AuAsAt (P1̄) by r²SCAN+rVV10 => m*h (28° off [110]) 0.27 m_e, m*h (11° off [11̄0]) 0.48 m_e, effective hole mass along a direction tilted 15° from the c axis 1.9 m_e
Fr₃Sb₂Br₉ (P3̄m1) by r²SCAN+rVV10 => in-plane electron effective mass m*ab 0.46 m_e, effective mass of electrons along the crystallographic c axis 0.44 m_e
Nb₃SI₃Br₃Cl (P3m1) by r²SCAN+rVV10 => avg. Bader charge (Nb) 1.48 e, avg. Bader charge (S) -0.89 e, avg. Bader charge (I) -0.44 e, avg. Bader charge (Br) -0.51 e, avg. Bader charge (Cl) -0.70 e
rhombohedral trimethylindium (C₃H₉In) by hybrid DFT (HSE06) => theoretical energy band gap 5.01 eV
Hf₂AgN (Cmcm) by DFT (r2SCAN) => ρλ figure of merit along the worst transport axis 41.8 ×10⁻¹⁶ Ω m²
LaZrGe (P4/nmm) by DFT (r2SCAN) => mass per unit volume 6.45 g/cm^3
ordered Sr₀.₅Ca₀.₅Zn (Fm3̄m) by DFT (r2SCAN) => lightness (L*) 82, CIELAB red-green coordinate a* -2, CIELAB b* (+ yellow, − blue) 0.00, CIELAB chroma C* 2
CaAg2Ga (R-3m) by DFT (r2SCAN) => lightness (L*) 85, CIELAB red-green coordinate a* -1, CIELAB b* (+ yellow, − blue) 26, CIELAB chroma C* 26
Ti4CrIr3 (P4/mmm) by DFT (r2SCAN) => avg. Bader charge (Ti) 1.40 e, avg. Bader charge (Cr) -0.75 e, avg. Bader charge (Ir) -1.61 e
low-pressure Mg₃BN₃ by hybrid DFT (HSE06) => theoretical minimum direct band gap 2.53 eV, theoretical electronic band gap Eg with SOC included 2.52 eV
Mn₃Zn₂Ga₂ (C2/m) by DFT (r2SCAN) => Js 1.19 T, degree of spin polarisation at the Fermi energy -22 %
ScRhAu2 (I-4m2) by DFT (r2SCAN) => DOS at EF with SOC 0.41 per eV per atom
Mg₂InGa₂ (P4/mbm) by DFT (r2SCAN) => avg. Bader charge (Mg) 1.53 e, avg. Bader charge (In) -0.38 e, avg. Bader charge (Ga) -1.35 e
Ba₂Pt₆ZnP (R3̄m) by DFT (r2SCAN) => imaginary part of the interband dielectric function at 3 eV 13, imaginary part of the interband dielectric function at 5 eV 5.6
Ca₃NbAs₃O (Pnma) by hybrid DFT (HSE06) => theoretical energy band gap 1.79 eV
Sr₃Al₂P₄ (Pnnm) by r²SCAN+rVV10 => electron effective mass m* 0.35 m_e
In₂RuI₈ (C2/m) by r²SCAN+rVV10 => hole effective mass along the b axis 3.0 m_e, effective hole mass along a direction tilted 4° from the c axis 5.1 m_e, mh at 4° to the (100) plane normal 14 m_e
BaMg₂Bi₂ (I4/mmm) by r²SCAN shifted to the HSE06 gap + SOC => long-wavelength refractive index 3.72, high-frequency relative permittivity 13.9, index of refraction at 589 nm 4.38, birefringence Δn at long wavelengths 0.366, birefringence at 589 nm 0.732, photon energy at which the direct absorption coefficient reaches 1 μm⁻¹ 0.71 eV
ordered TlCd₀.₅Zn₀.₅Br₃ (P1) by r²SCAN+rVV10 => mean energy of the filled zinc 3d states measured from the valence band edge -5.95 eV, Br 4p PDOS per atom integrated over occupied states 5.5, mean energy of the filled bromine 4p states measured from the valence band edge -1.66 eV
LaScO3 (R-3c) by r²SCAN shifted to the HSE06 gap => long-wavelength refractive index 2.06, high-frequency relative permittivity 4.25, index of refraction at 589 nm 2.10, birefringence Δn at long wavelengths 0.083, birefringence at 589 nm 0.087, Abbe number Vd 40 [measured: LaScO3 (Pnma): refractive index 2.11 (film, ellipsometry at 400 nm)]
Sc₂SbS (Pnma) by DFT (r2SCAN) => C11 144 GPa, C12 52.6 GPa, C13 58.8 GPa, C22 126 GPa, C23 53.8 GPa, C33 145 GPa
L12 Pt₃Al by DFT (r2SCAN) => Pt–Al nearest-neighbor distance 2.75 Å, smallest platinum–platinum separation d_min 2.75 Å
Fe3Al9Si (P63/mmc) by DFT (r2SCAN) => Fe 3d contribution to N(EF) in states per eV per Fe atom 0.93, Al 3p contribution to N(EF) in states per eV per Al atom 0.16, Si 3p contribution to N(EF) in states per eV per Si atom 0.15
In₂S₃ (Pbam) by hybrid DFT (HSE06) => theoretical energy band gap 2.11 eV [measured: In2S3 (I41/amd): band gap 2.1 eV]
Pd₁₄SnTe (P4/mmm) by DFT (r2SCAN) => avg. Bader charge (Pd) -0.10 e, avg. Bader charge (Sn) 0.91 e, avg. Bader charge (Te) 0.45 e
C₁₇H₁₄FeO₃ (P1̄) by r²SCAN+rVV10 => volume per atom 9.5 A^3/atom
CsRb3K4I8 (R-3m) by r²SCAN+rVV10 => Cs 5p PDOS per atom integrated over occupied states 6.0, mean energy of the filled cesium 5p states measured from the valence band edge -6.77 eV, Rb 4p PDOS per atom integrated over occupied states 6.0, mean energy of the filled rubidium 4p states measured from the valence band edge -9.46 eV, K 3p PDOS per atom integrated over occupied states 6.0, mean energy of the filled potassium 3p states measured from the valence band edge -12.26 eV
Ca₂InSi₂ (Cmmm) by DFT (r2SCAN) => density of electronic states at εF 0.35 per eV per atom
C₉H₉ClN₂O₂ (P1̄) by r²SCAN+rVV10 shifted to the HSE06 gap => long-wavelength refractive index 1.89, high-frequency relative permittivity 3.56, index of refraction at 589 nm 2.00, birefringence Δn at long wavelengths 0.627, birefringence at 589 nm 0.804, Abbe number Vd 9.1
Cd(OH)2 (P-3m1) by r²SCAN+rVV10 => rigidity modulus 26.5 GPa, Young's modulus (Y) 68.7 GPa, Poisson ratio (ν) 0.29, mass per unit volume 5.01 g/cm^3, bulk modulus 50.7 GPa, Ranganathan–Ostoja-Starzewski anisotropy index 0.54 [measured: density 4.79 g/cm³ (hexagonal), bulk modulus 37.6 GPa (powder, 300 K, X-ray diffraction in a diamond anvil cell)]
Cs₂TaSBr₅ (I4mm) by hybrid DFT (HSE06) => theoretical minimum direct band gap 2.87 eV, theoretical electronic band gap Eg with SOC included 2.73 eV, theoretical smallest direct gap including spin–orbit coupling (SOC) 2.78 eV
Rb4HBr2Cl (P2/m) by r²SCAN+rVV10 => Cl 3p PDOS per atom integrated over occupied states 5.8, mean energy of the filled chlorine 3p states measured from the valence band edge -2.57 eV